At the GGA-PBE level, a sheet of TiSn2S6 (-1.5% biaxial strain in its plane) shows a calculated direct band gap of 0.847 eV.
At the GGA-PBEsol level, a two-dimensional (2D) nanosheet of MoReS3Se (biaxial strain ε∥ = +0.5%) shows a density of states N(E) averaged over approximately EF ± 0.2 eV of 0.575 states/eV per atom, a strain energy of 0.573 meV/atom and a mean in-plane 2D stress (positive = tensile) of 0.596 N/m.
According to LAK, La3Ti2N3O4 (I-4m2) has an average electron effective mass of 0.54 m0.
According to GGA-PBE, Cd2PbP2 (P-4m2) has a calculated E_gap of 0.0 eV.
At the PBE+D3(BJ) level, As3SbSe3Te3 (Pm) shows a mean As-site bond distance (CN = 6) of 2.856 Å.
At the SCAN level, Nb3WO8 (Immm) (-1.5% [010] uniaxial strain) shows a volume per atom of 12 Å3/atom.
At the EAM (force field) level, TiCu (P3m1) shows a lowest q = 0 optical phonon frequency ν_opt (minus sign if imaginary) of 55.73 cm-1.
According to GGA-PBEsol, Si2GeO6 (C222) (+2% (010) biaxial strain, out-of-plane dimension fixed) (remark: doubtful) has a hole eff. mass (directional harmonic avg.) of 2.882 m0.
According to SevenNet-0 (machine-learned potential), Hf2Ti2TaN5 (R3m) has a lowest q = 0 optical phonon frequency ν_opt (minus sign if imaginary) of 68.55 cm-1.
According to PET-MAD-S 1.6+D3(BJ) (machine-learned potential), indium monotelluride (P63/mmc) (at the lattice parameters of InSe) has a lowest q = 0 optical phonon frequency ν_opt (minus sign if imaginary) of 20.92 cm-1.
According to GGA-PBE, V6Fe16Si7 (Fm-3m) has a heat of formation of -0.3 eV per atom.
According to GGA-PBE, RbGa3 (I-4m2) (+1.2% biaxial strain in the (100) plane) has a strain energy of 1.150 meV/atom and a direction-averaged in-plane stress σip (positive for tension) of 0.622 GPa.
According to SevenNet-l3i5 (machine-learned potential), HfTiTaN3 (P3m1) has a volume per atom of 11 Å3/atom.
At the GGA-PBE level, SiO2 (C2) (+2% biaxial strain in the (001) plane, other dimensions held) shows a calculated direct band gap of 5.436 eV. In the lab, unstrained SiO2 (P42/mnm) shows an optical gap of 8.75 eV (single crystal, 290 K, optical absorption threshold).
According to SCAN, Ba2ZrNbO6 (Fm-3m) has a volume per atom of 14 Å3/atom.
According to HSE06@PBE, GaAlSb2 (R3m) (-2% equibiaxial strain in (0001)) has a calculated direct band gap of 1.348 eV.
At the PET-OMat-S (machine-learned potential) level, Ac3Si (P63/mmc) shows a heat of formation of -0.1 eV per atom.
According to GGA-PBE, tetragonal perovskite SrNbO3 (I4/mcm) has a density of states N(E) averaged over approximately EF ± 0.2 eV of 0.262 states/eV per atom.
According to SevenNet-l3i5 (machine-learned potential), InGaTe3 (C2/m) has a volume per atom of 34 Å3/atom.
At the SCAN level, VWO5 (I4mm) shows a density of states N(E) averaged over approximately EF ± 0.2 eV of 0.318 states/eV per atom.
According to r²SCAN, Ge3Si5 (Cmm2) (+0.8% [010] uniaxial strain) has a strain energy of 0.646 meV/atom and a uniaxial stress σ (positive in tension) of 1.275 GPa.
At the r²SCAN+rVV10 level, GeBi2Se2Te2 (R-3m) (remark: doubtful: it includes the strain energy of another functional's geometry) shows a heat of formation of 0.0 eV per atom.
At the HSE06 level, a two-dimensional (2D) nanosheet of antimony oxybromide (at the lattice parameters of VOBr) shows a calculated direct band gap of 2.221 eV.
According to mBJ, CdCl2-type cobalt chloride (R-3m) has a net magnetization of 1.0 μ_B/atom.